RbSm2CuSe4 (Cmcm): calculated and measured properties

Volume. Calculations give 27.91 Å³/atom with GGA-PBE, 26.4 Å³/atom with GGA-PBEsol, 27.65 Å³/atom with HSE, 27.52 Å³/atom with r²SCAN and 26.92 Å³/atom with r2SCAN+rVV10. In the lab it is 27.01 Å³/atom (diffraction).